At the r2SCAN meta-GGA level, inverse spinel Mg2TiO4 (Imma, no. 74) shows a mean atomic volume of 10.7 A^3/atom. At the r2SCAN meta-GGA level, Nb5Ge3 (I4/mcm) shows a mean atomic volume of 16.7 A^3/atom. At the GGA-PBE level, intermetallic CsBaAu2 (Pmmn, no. 59) shows a mean atomic volume of 38.4 A^3/atom. At the r2SCAN meta-GGA level, Na3Al3(PO4)4 (P-1, no. 2) shows a mean atomic volume of 10.8 A^3/atom. According to r2SCAN meta-GGA, BaCu2SnSe4 (Ama2) has a mean atomic volume of 26.7 A^3/atom. Measurements on it find a volume of 26.37 Å³/atom (298 K, diffraction). At the r2SCAN meta-GGA level, the lanthanum aluminum silicide LaAlSi (P4/nmm, no. 129) shows a mean atomic volume of 22.2 A^3/atom. According to r2SCAN+rVV10, Ba3Al2Si2H4 (R-3m) has a mean atomic volume of 20.9 A^3/atom. According to r2SCAN+rVV10, the cobalt iridium chloride CoIrCl6 (F222, no. 22) has a mean atomic volume of 27.3 A^3/atom. At the r2SCAN meta-GGA level, NaHf4Tc3Au2 (P4/mmm) shows a mean atomic volume of 18.6 A^3/atom. At the r2SCAN+rVV10 level, NaAcTe2 (Fm-3m) shows a mean atomic volume of 31.9 A^3/atom. At the r2SCAN+rVV10 level, AuS (C2/m) shows a mean atomic volume of 21.6 A^3/atom. At the r2SCAN+rVV10 level, AgAlO2 (P63/mmc) shows a mean atomic volume of 10.9 A^3/atom. As measured, AgAlO2 (P63/mmc) has a volume of 11.09 Å³/atom (diffraction). At the rev-vdW-DF2 level, the hafnium telluride HfTe3 (P21/m, no. 11) shows a mean atomic volume of 28.8 A^3/atom. According to GGA-PBE, intermetallic NaBaPt (P63/mmc, no. 194) has a mean atomic volume of 29.2 A^3/atom. According to r2SCAN+rVV10, ZnInIO6 (P-31c, no. 163) has a mean atomic volume of 11.5 A^3/atom. At the r2SCAN meta-GGA level, Heusler LuNi2Sn (Fm-3m) shows a mean atomic volume of 15.9 A^3/atom. Experiment gives it a volume of 15.97 Å³/atom (diffraction).